When NiAg3Al6 (space group P-3m1) is calculated with PBE, the mean density of states in a window of roughly ±0.4 eV centred on EF is 0.287 states/eV per atom and the energy relative to the composition-weighted average of Ag2Al3 and Ni2Al3 in their P-3m1 forms is 16.03 meV/atom.
We ran PBEsol on Ca1 Ge2 O6 Sn3 (space group Cm, monoclinic) and found that its calculated density is 5.368 g cm⁻³, its average nearest-neighbour interatomic distance is 2.090 Å, its length of lattice vector a is 10.65 Å, its b-axis lattice constant is 5.304 Å, its c-axis length is 7.148 Å and its lattice parameter β (conventional cell) is 102.5 deg.
When neutral S on the Se site in Hf1 S2 Se2 Zr1 (space group P-3m1, trigonal) (relative to the pure elements, supercell of 24 atoms) is calculated with PBEsol (remark: doubtful: it includes the strain energy of another functional's geometry), the defect formation enthalpy ΔHf is -0.51 eV.
When cadmium tin phosphide (CdSnP2) (space group P3m1, trigonal) is calculated with PBEsol, the mean density of states in a window of roughly ±0.2 eV centred on EF is 0.168 states/eV per atom and the average Fermi velocity is 2.993 10⁵ m/s.
We ran PBE on Na2 Nb1 O6 Ta1 (space group R3, rhombohedral) and found that its electron effective mass is 0.72 m_e.
When a sheet of HfPtS2Se2 (space group Pm) (1 layer) is calculated with LDA, the calculated band gap is 0.49 eV.
We ran r²SCAN on Al3 Lu1 (space group P63/mmc, hexagonal) and found that its cell volume per atom is 18.4 A^3/atom.
We ran PBE+D4 on a neutral Cd vacancy in CdZnSeTe (space group R3m) (28-atom cell, from the pure elements) (remark: doubtful: it includes the strain energy of another functional's geometry) and found that its defect formation enthalpy ΔHf is 3.10 eV.
We ran PBE on the (010) surface of W2GeSi3 (space group Amm2) (9.2 Å film) and found that its work function Φ is 4.39 eV.
When neutral Cu at an interstitial site in ordered Cd0.5Zn0.5O (space group Pmn21, orthorhombic) (relative to the pure elements, supercell of 32 atoms) is calculated with SevenNet-l3i5 (machine-learned potential), the defect formation enthalpy ΔHf is 1.76 eV.
We ran PBEsol+D3(BJ) on tellurium-I and found that its cell volume per atom is 30.0 A^3/atom. Experimentally, it has a volume of 34.00 Å³/atom (diffraction).
We ran LDA on a Pb-for-Sc substitution in scandia (Sc2O3) (space group R-3c, rhombohedral) (Pb doping level: 25%) and found that its M_tot per cell is 0.989 μ_B and its highest spin magnetic moment among all atomic sites is 0.295 μ_B.